[MS2] orthorhombic cesium chromate (No. 62): atomic volume = 21.4 Å³/atom; vs measured: volume = 20.71 Å³/atom (diffraction)
[LAK] L12 Mn3Ir (Pm-3m): atomic volume = 15.1 Å³/atom
[BEEF-vdW] rock-salt RbBr (Fm-3m): longitudinal acoustic velocity (vL) = 2.59 km/s, shear sound velocity = 1.45 km/s, Debye temperature TD = 131 K; vs measured: longitudinal speed of sound = 2.58 km/s (298 K), transverse speed of sound = 1.4 km/s (at 298 K), Debye temperature = 135 K (NaCl structure, 298 K, from Debye-Waller factors, X-ray/neutron diffraction or Mossbauer)
[PBE0] kyawthuite (bismuth antimonate): a-axis length = 12.043 angstrom, lattice parameter b = 4.899 angstrom, lattice parameter c = 5.537 angstrom, ∠(a, c) = 103.81 °; vs measured: b = 4.878 Å (single crystal, single-crystal XRD, on the paper's own axes)
[r²SCAN] galena (lead sulfide): computed Eg^dir = 0.71 eV; vs measured: smallest direct gap = 0.41 eV (rocksalt, 300 K, direct)
[vdW-DF2] rock-salt sodium iodide: stiffness matrix element C33 = 31.7 GPa, stiffness matrix element C44 = 7.9 GPa, stiffness matrix element C66 = 7.9 GPa; vs measured: C44 = 7.37 GPa (single crystal, 293 K, ultrasonic)
[MACE-MPA-0 (a learned potential that was trained on PBE), at its own relaxed structure and not DFT's] cubic YAg (No. 221): atomic volume = 24.4 Å³/atom; vs measured: volume = 23.52 Å³/atom (diffraction)
[revPBE+D3] elpasolite cesium silver bismuth chloride: isotropic shear modulus = 9.13 GPa, isotropic Young's modulus = 24.3 GPa, isotropic Poisson ratio ν = 0.332, stiffness matrix element C11 = 38.7 GPa, stiffness matrix element C12 = 16.9 GPa, stiffness matrix element C13 = 16.9 GPa; vs measured: C11 = 42.8 GPa (single crystal, 293 K, Brillouin light scattering), C12 = 21.2 GPa (single crystal, 293 K, Brillouin light scattering)
[GGA-PBE] hexagonal ScOs2 (No. 194): a-axis length = 5.213 angstrom, lattice parameter c = 8.544 angstrom; vs measured: a = 5.179, c = 8.484 Å (C14)
[BEEF-vdW] ceria (CeO2) (Fm-3m): stiffness matrix element C33 = 309 GPa, stiffness matrix element C44 = 42.2 GPa, stiffness matrix element C66 = 42.2 GPa; vs measured: C44 = 60 GPa (fluorite, single crystal, 298 K)
[optB86b-vdW] tetragonal uranium tetraboride (No. 127): net magnetic moment μ = 0.00 μ_B/atom
[HSE06+D3] skutterudite rhodium triantimonide: stiffness matrix element C33 = 229 GPa, stiffness matrix element C44 = 58.3 GPa, stiffness matrix element C66 = 58.3 GPa
[r²SCAN0] c-Zr3N4 (I-43d): computed band gap = 2.51 eV; vs measured: band gap = 1.6 eV (cubic (c-Zr3N4))
[GGA-PBE] Tl2Te3 (Cc): a-axis length = 12.141 angstrom, lattice parameter b = 6.887 angstrom, lattice parameter c = 10.405 angstrom, ∠(a, c) = 120.99 °
[vdW-DF-cx] cubic Laves phase yttrium dialuminide: stiffness matrix element C33 = 181 GPa, stiffness matrix element C44 = 59.1 GPa, stiffness matrix element C66 = 59.1 GPa
[OFR2] cementite (iron carbide): a-axis length = 5.037 angstrom, lattice parameter b = 6.617 angstrom, lattice parameter c = 4.457 angstrom; vs measured: a = 5.084, b = 6.756, c = 4.517 Å (300 K, diffraction, on the paper's own axes)